Calculated properties

At the DFT-HSE06 level, rutile titanium(IV) oxide (at 2.5 GPa) (remark: without LO-TO splitting) shows a maximum zone-center phonon frequency (no LO-TO splitting) of 841 cm^-1. When TiO2 (rutile, P42/mnm) at ambient pressure is measured, the highest zone-centre phonon is 826 cm⁻¹ (single crystal, B2g mode). According to DFT-PBEsol, Ni₂ZrSi₂ (I4/mmm, no. 139) (at 10 GPa) (remark: without LO-TO splitting) has a maximum zone-center phonon frequency (no LO-TO splitting) of 546 cm^-1. According to PET-OMat-S (machine-learned potential), Heusler Co2MnGa (Fm-3m) (+3% uniaxial strain along [111]) (remark: without LO-TO splitting) has a maximum zone-center phonon frequency (no LO-TO splitting) of 260 cm^-1. In the lab, Co2MnGa (Fm-3m) shows a highest zone-centre phonon of 260 cm⁻¹ (film, room-temperature infrared reflectance and transmittance). At the PET-OMat-S (machine-learned potential) level, CN (Pnnm) (-4.5% biaxial strain in the (010) plane) (remark: without LO-TO splitting) shows a maximum zone-center phonon frequency (no LO-TO splitting) of 1452 cm^-1. As measured, unstrained CN (Pbca) has a highest zone-centre phonon of 2340 cm⁻¹ (20 K, Raman spectroscopy). According to DFT-r2SCAN, Si₅C₃Ge₂ (I-4m2, no. 119) ((001) plane strained biaxially by -0.8%) (remark: without LO-TO splitting) has a maximum zone-center phonon frequency (no LO-TO splitting) of 723 cm^-1. At the DFT-PBEsol level, Mg2Cd3S5 (R3m) (-0.75% biaxial strain in the (0001) plane) (remark: without LO-TO splitting) shows a maximum zone-center phonon frequency (no LO-TO splitting) of 388 cm^-1. At the DFT-PBEsol level, ZrO2 (P42/nmc) (+2% biaxial strain in the (100) plane) (remark: without LO-TO splitting) shows a maximum zone-center phonon frequency (no LO-TO splitting) of 636 cm^-1. When unstrained ZrO2 (tetragonal, P42/nmc) is measured, the highest zone-centre phonon is 648 cm⁻¹ (powder, Raman spectroscopy). At the DFT-r2SCAN level, ThCaRb₂S₄ (P2/m, no. 10) (remark: without LO-TO splitting) shows a maximum zone-center phonon frequency (no LO-TO splitting) of 292 cm^-1.